Q: What does PBEsol give for Tc2NbGe [Fm-3m]?
A: The electrical resistivity of a square nanowire 8 nm wide at 300 K is 25.9 uOhm cm.

Task: estimate the G₀W₀@r²SCAN (with r²SCAN's spin-orbit coupling added) result for ScAc3O6 [P2_1/c].
Answer: theoretical min. direct gap (G0W0, incl. SOC) 5.64 eV and theoretical difference between the direct and fundamental band gaps (G0W0+SOC) 0.00 eV

Q: What does HSE06 give for TlF [Cmcm]?
A: The theoretical E_gap is 3.46 eV.

Q: What does r2SCAN give for K2MgPd2 [P-1]?
A: The crystal density is 2.61 g/cm3, the energy relative to competing phases is 76 meV atom⁻¹, the atomisation energy per atom is 2.60 eV per atom and the D(E_F) is 0.48 per eV per atom.

Task: estimate the PBEsol result for CdCaLi [Pnma].
Answer: mean atomic volume 24.8 Å³/atom

Q: What does r2SCAN give for Nd3CaON3 [P4/mmm] (temperature: 600, doping: 20) (remark: 4f levels left out)?
A: The two-signed thermoelectric power at T = 600 K is 0 uV/K and the ratio of best-axis to polycrystalline power factor (p-type) is 1.43.

Q: What does r2SCAN give for KInS2 [R-3m]?
A: The crystal density is 3.77 g/cm3, the energy relative to competing phases is 34 meV atom⁻¹ and the atomisation energy per atom is 3.42 eV per atom.

Task: estimate the r2SCAN result for Li2UCl6 [P-31m] (remark: the magnetic order is undecided).
Answer: largest local moment 1.87 μ_B, μ_0M 0.11 T and ferromagnetic stabilization energy relative to the lowest competing magnetic order 0.0 meV per magnetic atom

Task: estimate the PBEsol result for RhTiP [Pnma].
Answer: magnetic moment per atom 0.00 μB/atom

Q: What does r²SCAN+rVV10 give for Cs4Br3Cl9 [Pm]?
A: The ΔH_f is -1.33 eV per atom.

Q: What does r2SCAN give for Co2NiBe3 [P4/nmm] (remark: the magnetic order is undecided)?
A: The largest local moment is 0.36 μ_B, the μ_0M is 0.00 T, the magnitude of the spin polarisation of the Fermi-level density of states is 0.0 % and the ferromagnetic stabilization energy relative to the lowest competing magnetic order is -1 meV per magnetic atom.

Task: estimate the r2SCAN result for Sn2AgLi2 [I4_1/amd].
Answer: solar absorptivity of a planar surface 47 %, plasmonic figure of merit −ε′/ε″ at 633 nm 0.00, reflectivity R(λ = 633 nm) 36 %, luminous transmittance in daylight (10 nm film) 44 %, reflectance difference between polarizations at 633 nm 4 points and ω_p,mid/ω_p,max (principal values) 1

Task: estimate the r2SCAN result for TiGe2N4 [R-3].
Answer: magnetic moment per atom 0.00 μB/atom

Q: What does PBEsol give for Zr2CSe MAX phase?
A: The electrical resistivity at 300 K is 14.0 uOhm cm.
In the lab, it shows a resistivity of 157 μΩ cm (211 MAX phase, hexagonal, ceramic, 98.3% dense, 293.15 K, four-probe).

Q: What does derived from harmonic phonons (r²SCAN+U, with PBEsol+U's Born charges) give for MnNi3O4 [C2/m]?
A: The harmonic volumetric phonon heat capacity ρc_v at 298 K calculated with r²SCAN+U is 3.55 MJ/(m³·K).

Task: estimate the PBEsol result for Os2LaSrN4 [I4/mmm].
Answer: crystal density 9.83 g/cm3 and D(E_F) 0.29 per eV per atom

Q: What does phonons alone in PBEsol, at 300 K give for Zn3Pd2Na [P6/mmm]?
A: The electron MFP at 300 K is 21.9 nm.

Q: What does r2SCAN give for AlInHgTe4 [I-4]?
A: The mean atomic volume is 34.4 Å³/atom.

Task: estimate the r²SCAN+rVV10 result for V2SrTl4O8 [R-3m].
Answer: magnetic moment per atom 0.00 μB/atom

Q: What does PBEsol give for LaRh3Al2 [P6/mmm]?
A: The crystal density is 8.12 g/cm3 and the D(E_F) is 0.57 per eV per atom.

Task: estimate the r²SCAN+rVV10 result for Bi6NiBr [Cm].
Answer: signed spin polarisation of the current (majority +, minority −) 0.0 %, root-mean-square band velocity at E_F 4.51 10⁵ m/s, ω_p,min over all directions 0.76 eV, resistivity × mean free path (ρλ) 48.6 10⁻¹⁶ Ω m², minimum ρλ over the transport axes 18.6 10⁻¹⁶ Ω m² and ρ × λ (worst-case axis) 375.2 10⁻¹⁶ Ω m²

Task: estimate the rev-vdW-DF2 result for RuOCl2 [Immm].
Answer: crystal density 4.25 g/cm3 and energy relative to competing phases -53 meV atom⁻¹

Task: estimate the an independent-particle absorption spectrum (r²SCAN, shifted to HSE06's gap) result for Cu3TaTe2Se2 [Cmm2] (gap: HSE06, wavelength: 589, thickness: 500).
Answer: theoretical absorption onset offset E_onset − E_g 0.73 eV, difference in optical absorption threshold between polarizations 0.14 eV, α at λ = 589 nm 0.00 per μm and maximum theoretical power conversion efficiency (PCE) of a solar absorber layer 500 nm thick 7.8 %

Task: estimate the r2SCAN result for PdH [P6_3mc].
Answer: energy relative to competing phases 54 meV atom⁻¹ and D(E_F) 0.23 per eV per atom